| compound | symmetry | case | functional | Gibbs free energy relative to the stable Pourbaix phases at 0 V and pH 7 [eV/atom] | proportion of atoms other than O and H forming aqueous or gaseous species at 0 V and pH 7 [%] | PBR based on oxygen-containing solid products (pH 7, 0 V) |
|---|---|---|---|---|---|---|
| PtGaAl | F-43m | pH: 7 | a Pourbaix diagram (r2SCAN, with tabulated energies of ions and oxides) | 1.26 | 0.0 | 1.2 |
| Li2MgPb3 | P4/mmm | pH: 7 | a Pourbaix diagram (r2SCAN, with tabulated energies of ions and oxides) | 1.45 | 50 | 0.0 |
| Li15Cu8Si8 | F-43m | pH: 7 | a Pourbaix diagram (r2SCAN, with tabulated energies of ions and oxides) | 2.23 | 74 | 0.0 |